| compound | symmetry | case | measured | theory | remark | result |
|---|---|---|---|---|---|---|
| SnSiO3 | R-3 | neutral native O interstitial, 30-atom cell | - | HSE06 | - | computed largest E_g near the Fermi energy 3.427 eV; computed energy of the lowest unoccupied state relative to the highest occupied state 3.427 eV |
| Rb2PtAs2 | C2/c | - | - | LDA | - | computed largest E_g near the Fermi energy 0.365 eV; computed energy of the lowest unoccupied state relative to the highest occupied state 0.365 eV |
| Cd6HgS4Se3 | R3m | Zn substituting for Cd (site 4 of 6), 1 in 18 | - | HSEsol | - | computed largest E_g near the Fermi energy 1.232 eV; computed energy of the lowest unoccupied state relative to the highest occupied state 1.232 eV |
| GeBi2Te4 | R-3m | Bi-site Y, 25% Y | undoped GeBi2Te4 (R-3m): band gap 0.18 eV | HISS | - | computed largest E_g near the Fermi energy 1.116 eV; computed energy of the lowest unoccupied state relative to the highest occupied state 1.116 eV |
| ordered CdSe0.125Te0.875 | R3m | - | - | M05 | - | computed largest E_g near the Fermi energy 2.193 eV; computed energy of the lowest unoccupied state relative to the highest occupied state 2.193 eV |
| Cd5ZnSTe5 | P3m1 | neutral Cd vacancy (site 3 of 5), 36-atom cell | - | GAM | doubtful | computed largest E_g near the Fermi energy 0.537 eV |
| ScAu3O6 | P-1 | Au-site Pb (site 2 of 3), 16.7% Pb | - | HSE06 | - | computed largest E_g near the Fermi energy 0.966 eV; computed energy of the lowest unoccupied state relative to the highest occupied state 0.000 eV |
| orthorhombic copper germanate | - | Ge-site B, 1 in 8 | undoped CuGeO3 (orthorhombic chain germanate, Pmma): band gap 3.5 eV (optical absorption) | revPBE0 | not the ground state | computed largest E_g near the Fermi energy 2.787 eV; computed energy of the lowest unoccupied state relative to the highest occupied state 0.000 eV; total spin magnetic moment of the cell 7 Bohr magnetons; largest on-site spin moment 0.755 Bohr magnetons |